DFT results

| Formula | Symmetry | Case | Functional | Remark | Result | measured |
|---|---|---|---|---|---|---|
| orthorhombic OsB$_{2}$ | No. 59 | - | r2SCAN, corrected for spin-orbit coupling | - | formation energy per atom -0.21 eV atom⁻¹ | - |
| tetragonal Mo$_{2}$N | No. 141 | - | r2SCANh | - | atomic volume 11.8 Å^3/atom | volume = 11.76 Å³/atom (diffraction) |
| CaC2-type LuC$_{2}$ | No. 139 | - | PET-OMat (a learned potential that was trained on PBE), at its own relaxed structure and not DFT's | - | formation energy per atom -0.20 eV atom⁻¹ | formation enthalpy = -117 kJ/mol (298 K) |
| corundum-type Cr$_{2}$O$_{3}$ | - | on the r2SCAN+U structure | r2SCAN0 | - | calculated VBM–CBM gap 6.08 eV | band gap = 3.5 eV (eskolaite) |
| cubic Ru$_{4}$CeP$_{12}$ | No. 204 | - | rVV10 | - | total magnetic moment per atom 0.00 μB per atom | - |
| trigonal Bi$_{4}$GeTe$_{7}$ | No. 164 | - | rVV10 | - | atomic volume 35.0 Å^3/atom | - |
| hexagonal AlNb$_{4}$C$_{3}$ | No. 194 | - | RPBE | - | a 3.161 Å; lattice constant c 24.435 Å | a = 3.13, c = 24.121 Å (powder, X-ray diffraction) |
| orthorhombic VAgRb$_{2}$S$_{4}$ | No. 70 | - | BLYP | - | a 6.001 Å; lattice parameter b 14.149 Å; lattice constant c 24.353 Å | a = 5.82, b = 13.359, c = 23.184 Å (diffraction, on the paper's own axes) |
| zero-dimensional perovskite PbCs$_{4}$Br$_{6}$ | - | on the r2SCAN+rVV10 structure | mBJ | - | calculated VBM–CBM gap 4.88 eV | optical gap = 3.9 eV (Pb2+ A-band transition energy) |
| B2 AlSc | No. 221 | - | rev-vdW-DF2 | - | formation energy per atom -0.47 eV atom⁻¹ | - |
| Pt | Fm-3m | - | BEEF-vdW | - | atomic volume 16.0 Å^3/atom | volume = 15.08 Å³/atom (diffraction) |
| K2NiF4-type RuSr$_{2}$O$_{4}$ | - | - | BLYP | in its own antiferromagnetic order | total magnetic moment per atom 0.00 μB per atom | - |